* hafnium niobium nitride HfNbN2 (P-6m2, hexagonal): SCAN density of states within about 0.2 eV of the Fermi level 0.334 states/eV per atom
* PdSn intermetallic (Pm-3m, cubic): PET-OMat-S (machine-learned potential) volume 19.0 Å³/atom; vs measured: PdSn (Pnma): volume 18.74 Å³/atom (diffraction)
* 4H-Ge (P63/mmc), +2% biaxial strain in the (0001) plane: PBEsol (remark: doubtful) energy relative to the unstrained cell 8.493 meV/atom
* rhenium telluride ReTe2 (Pa-3, cubic): PBEsol density of states within about 0.4 eV of the Fermi level 0.917 states/eV per atom, spin polarisation near the Fermi level -37.94 %, largest spin moment on one atom 0.803 μB
* LiAg2Ga (Fm-3m): PET-MAD-S 1.6 (machine-learned potential) (remark: without LO-TO splitting) highest zone-center phonon frequency 340 cm-1
* Fe3CoS2Se2 (Pm), -1% uniaxial strain along [100]: PBEsol longest distance from Co to its first shell of neighbours 2.590 Å, mean transverse strain 0.284 %
* tantalum niobium nitride Ta4Nb2N3 (Cm, monoclinic), (001) biaxial strain, ε = +2%: PBE density of states within about 0.2 eV of the Fermi level 0.389 states/eV per atom
* zinc hafnium tin nitride Zn2HfSnN4 (Pc, monoclinic), pressurized to 8 GPa: PBE lattice constant a 5.390 Å, lattice constant b 6.668 Å, lattice constant c 5.843 Å, density 7.653 g/cm³, mean distance to the nearest neighbour 2.031 Å, shortest distance from Sn to its first shell of neighbours 2.053 Å
* PdIn (Pm-3m): MS2 volume 17.1 Å³/atom
* InNi3 (I4/mmm), on the lattice of TaNi3: PBEsol resistivity times mean free path, ρλ (mean over directions) 7.761 10⁻¹⁶ Ω m², resistivity times mean free path, ρλ (in the basal plane) 8.226 10⁻¹⁶ Ω m², resistivity times mean free path, ρλ (along c) 6.972 10⁻¹⁶ Ω m²
* AlSnAsSe (P4/mmm, tetragonal): PET-OMat-S (machine-learned potential) volume 22.9 Å³/atom
* ordered Fe2Sb0.5As0.5 (P4mm, tetragonal), (110) biaxial strain, ε = -2.4%: PBEsol net magnetic moment 1.16 μB/atom
* Sb2AsPO10 (C2, monoclinic): revPBE+D3(BJ) (remark: doubtful) hole mass (harmonic mean over directions) 2.779 m_e
* ordered Ta0.5Nb0.5AsP (Cm, monoclinic), +3% strain along [001], no Poisson relaxation: SevenNet-0 (machine-learned potential) energy relative to the unstrained cell 9.235 meV/atom, uniaxial stress, positive in tension 5.566 GPa
* silver cadmium aluminum telluride AgCd2AlTe4 (Amm2, orthorhombic): PBEsol formation energy -0.31 eV/atom
* magnesium scandium gallium oxide MgScGaO4 (R3m, rhombohedral), +4.5% strain along [0001], no Poisson relaxation: LDA mean electron effective mass 0.39 m_e
* Ta2CTe2, freestanding sheet: PBE work function 4.24 eV
* lead telluride PbTe (P6_3/mmc, hexagonal): PBEsol volume 41.5 Å³/atom; vs measured: PbTe (Fm-3m): volume 33.61 Å³/atom (298 K, diffraction)
* Sc5AlN6 (C2/m), -0.5% uniaxial strain along [100]: PBE (remark: doubtful: the gap is so narrow that the bands may be inverted) mean electron effective mass 0.22 m_e
* ordered Cd0.8Hg0.2Te (R3m, rhombohedral): PET-MAD-S 1.6 (machine-learned potential) (remark: without LO-TO splitting) highest zone-center phonon frequency 157 cm-1
* lithium silver hydride LiAgH2 (Pmn2_1, orthorhombic): PBE hole mass (harmonic mean over directions) 0.394 m_e
* cubic double perovskite MoNiSr2O6, shear strain of +1.5% between the [001] and [110] directions: PBEsol (remark: doubtful) largest spin moment on one atom 1.553 μB, energy relative to the unstrained cell 0.653 meV/atom; vs measured: MoNiSr2O6 (I4/m): ordered moment 1.88 μB (for Ni, at 20 K, by neutron diffraction, on a powder)
* Ba2H3NSe6 (P-62m): PBE density 4.225 g/cm³, mean distance to the nearest neighbour 1.931 Å, lattice constant a 8.664 Å, lattice constant c 4.628 Å, mean distance from the Se site to its first shell of neighbours 1.672 Å
* Sn3Si3CGe5 (P3m1, trigonal): LDA formation energy 0.27 eV/atom